Task: estimate the WC result for La(Ba)⁰ in Ba₂LaNbO₆ (C2/m) (30 atoms per supercell).
Answer: calculated largest spacing between adjacent energy levels near the Fermi level 3.142 eV and calculated energy gap between occupied and unoccupied states 0.000 eV

Task: estimate the GGA-PBE result for Mg(Ge)⁰ in Mg₂GeSiO₆ (R3) (40 atoms per supercell).
Answer: calculated largest spacing between adjacent energy levels near the Fermi level 4.675 eV and calculated energy gap between occupied and unoccupied states 0.000 eV

Task: estimate the GGA-PBE result for N(O) (4-fold site) in Hf₂ZrTiO₈ (P-42m) (1 out of 16).
Answer: calculated largest spacing between adjacent energy levels near the Fermi level 2.806 eV and calculated energy gap between occupied and unoccupied states 0.000 eV

Q: What does DFT-LDA give for Ge(Si) (site 1 of 2) in HfZrSi₂O₈ (I-4m2) (1 out of 6)?
A: The calculated largest spacing between adjacent energy levels near the Fermi level is 4.538 eV and the calculated energy gap between occupied and unoccupied states is 4.538 eV.

Task: estimate the HSE06@PBE result for Cd substituting for Zn in ZnSiO3 (R32) (1 in 8).
Answer: calculated largest spacing between adjacent energy levels near the Fermi level 4.867 eV and calculated energy gap between occupied and unoccupied states 4.867 eV

Task: estimate the HSE06 hybrid DFT result for a two-dimensional crystal of ordered GaSe₀.₅S₀.₅.
Answer: calculated largest spacing between adjacent energy levels near the Fermi level 2.947 eV and calculated energy gap between occupied and unoccupied states 2.947 eV

Task: estimate the HSEsol result for a neutral Hf interstitial in Hf3ZrO8 (Amm2) (24-atom cell).
Answer: calculated largest spacing between adjacent energy levels near the Fermi level 3.217 eV and calculated energy gap between occupied and unoccupied states 1.407 eV

Task: estimate the PBE0 result for Hf(Y) (7-fold site) in LaY₂LuO₆ (Pm) (1 out of 6).
Answer: calculated largest spacing between adjacent energy levels near the Fermi level 4.180 eV, calculated energy gap between occupied and unoccupied states 1.645 eV, total spin moment ms of the cell 1 μ_B and largest single-site spin moment (m_max) 0.064 μ_B

Task: estimate the HSE06 hybrid DFT result for a neutral Te vacancy in rock-salt BaTe (Fm-3m) (32-atom cell).
Answer: calculated largest spacing between adjacent energy levels near the Fermi level 1.176 eV, calculated energy gap between occupied and unoccupied states 0.000 eV, total spin moment ms of the cell 2 μ_B and largest single-site spin moment (m_max) 0.037 μ_B

Q: What does DFT-LDA give for chalcopyrite In₀.₅Ga₀.₅P?
A: The calculated largest spacing between adjacent energy levels near the Fermi level is 1.151 eV and the calculated energy gap between occupied and unoccupied states is 1.151 eV.
When In0.5Ga0.5P (alloy, F-43m) is measured, the band gap is 1.9 eV (298 K, direct, random alloy (disordered Ga/In)).

Task: estimate the GGA-PBE result for Li₂CuVS₄ (P-42m).
Answer: calculated largest spacing between adjacent energy levels near the Fermi level 1.244 eV and calculated energy gap between occupied and unoccupied states 1.244 eV

Q: What does HSEsol give for Va(Ti)⁰ (site 1 of 2) in BaSrTi₂O₆ (R3m) (30 atoms per supercell)?
A: The calculated largest spacing between adjacent energy levels near the Fermi level is 0.769 eV, the calculated energy gap between occupied and unoccupied states is 0.000 eV, the total spin moment ms of the cell is 4 μ_B and the largest single-site spin moment (m_max) is 0.609 μ_B.
Experimentally, Ba0.5Sr0.5TiO3 (alloy, Pm-3m) has an optical gap of 3.2 eV (film, spin-coated at 8000 rpm on Si, annealed at 850 C, Tauc plot from reflectance).

Task: estimate the PBEsol+U result for CdCr₂S₄ (I4₁/amd).
Answer: calculated largest spacing between adjacent energy levels near the Fermi level 1.041 eV and calculated energy gap between occupied and unoccupied states 1.041 eV
When CdCr2S4 (spinel, Fd-3m) is measured, the optical gap is 1.6 eV (300 K, approximate).

Q: What does DFT-LDA give for ZrO2 (P42/nmc)?
A: The calculated largest spacing between adjacent energy levels near the Fermi level is 3.930 eV and the calculated energy gap between occupied and unoccupied states is 3.930 eV.
As measured, it has a band gap of 5.8 eV (tetragonal).

Task: estimate the r2SCAN meta-GGA result for N(O) (site 1 of 4) in Mg₄CdCuO₆ (P2/m) (16.7% N-doped).
Answer: calculated largest spacing between adjacent energy levels near the Fermi level 1.732 eV and calculated energy gap between occupied and unoccupied states 0.000 eV

Q: What does GGA-PBEsol give for Si(Ge)⁰ (site 3 of 3) in ordered Ge₀.₃₇₅Si₀.₆₂₅ (R3m) (32 atoms per supercell)?
A: The calculated largest spacing between adjacent energy levels near the Fermi level is 0.479 eV and the calculated energy gap between occupied and unoccupied states is 0.479 eV.

Q: What does HSE06@PBE give for a neutral Al-on-In antisite (next to 4 As) in In3Al2P2As3 (Cm) (30-atom cell)?
A: The calculated largest spacing between adjacent energy levels near the Fermi level is 1.052 eV and the calculated energy gap between occupied and unoccupied states is 1.052 eV.

Q: What does HSE06 hybrid DFT give for CdI2-type MgBr2 (P-3m1) (under -0.5% of biaxial strain in the (0001) plane)?
A: The calculated largest spacing between adjacent energy levels near the Fermi level is 5.668 eV and the calculated energy gap between occupied and unoccupied states is 5.668 eV.
As measured, unstrained MgBr2 (P-3m1) has a band gap of 8.2 eV.

Task: estimate the PBE0@PBE result for W₃MoSe₆Te₂ (P3m1).
Answer: calculated largest spacing between adjacent energy levels near the Fermi level 1.529 eV and calculated energy gap between occupied and unoccupied states 1.529 eV

Q: What does DFT-LDA give for Yᵢ⁰ in YNbO₄ (P2₁) (24 atoms per supercell)?
A: The calculated largest spacing between adjacent energy levels near the Fermi level is 1.919 eV and the calculated energy gap between occupied and unoccupied states is 0.000 eV.
When undoped YNbO4 (monoclinic fergusonite, C2/c) is measured, the band gap is 4.55 eV (powder, UV-vis diffuse reflectance).

Q: What does vdW-DF-C09 give for a neutral Pd vacancy (6-fold site) in KPd2O3 (R-3m) (24-atom cell) (remark: doubtful: the moment doesn't fit the electron count, so bands are partly filled on this k-mesh)?
A: The calculated largest spacing between adjacent energy levels near the Fermi level is 0.291 eV and the calculated energy gap between occupied and unoccupied states is 0.000 eV.

Task: estimate the AM05 result for P(Ga)⁰ (next to 1 As and 3 P) in CuPt-ordered GaP₀.₅As₀.₅ (28 atoms per supercell).
Answer: calculated largest spacing between adjacent energy levels near the Fermi level 0.374 eV and calculated energy gap between occupied and unoccupied states 0.374 eV
As measured, undoped GaP0.5As0.5 (alloy, F-43m) has a band gap of 2.0 eV (300 K).

Task: estimate the HSE06+D3(BJ)-ATM result for Ga(In) (site 3 of 3) in In₃Al₃AsSb₅ (Pmm2) (1 out of 6).
Answer: calculated largest spacing between adjacent energy levels near the Fermi level 1.001 eV and calculated energy gap between occupied and unoccupied states 1.001 eV

Task: estimate the GGA-PBEsol result for Va(O)⁰ (site 6 of 6) in ordered In₀.₅Ga₁.₅O₃ (Cm) (30 atoms per supercell).
Answer: calculated largest spacing between adjacent energy levels near the Fermi level 1.861 eV and calculated energy gap between occupied and unoccupied states 1.861 eV
In experiments on In0.5Ga1.5O3 (alloy), the band gap is 4.55 eV (film).